DFT results

Crystal, Symmetry, Case, Functional, Remark, Result, expt.
2H-carborundum, -, -, PBEsol on HSE06 bands + SOC, -, "direction-averaged μ_e at 300 K 1578 cm²/(V s); ab-plane electron mobility μ_e at T = 300 K 1304 cm²/(V s); c-axis electron mobility at 300 K 2124 cm²/(V s); electron mobility μ_n (avg. in strained plane, T = 300 K) 1304 cm²/(V s); electron drift mobility at 300 K, perpendicular to the strain plane 2124 cm²/(V s); one-third of the trace of the hole mobility tensor at 300 K 134.5 cm²/(V s)", "SiC (4H, P63mc): electron mobility = 1000 cm²/(V s) (in the basal plane, 298 K, low doping), electron mobility = 0.1 m²/(V s), or 1000 cm²/(V s) (along c); SiC (phase not stated): electron mobility = 400 cm²/(V s), hole mobility = 40 cm²/(V s) (300 K, drift mobility, purest material)"
wurtzite gallium(III) arsenide, -, -, GGA-PBEsol, without LO-TO splitting, highest Γ-point phonon frequency 264 cm^-1, "GaAs (P63mc): highest zone-centre phonon = 267 cm⁻¹ (nanostructure, Raman scattering at room temperature)"
MgZnSSe, No. 156, biaxially strained by -0.5% in the (0001) plane, GGA-PBE, -, computed smallest direct gap 1.773 eV, -
RuIrAgCu, No. 156, -, PET-MAD-S 1.6 (machine-learned potential), -, compression modulus 184 GPa, -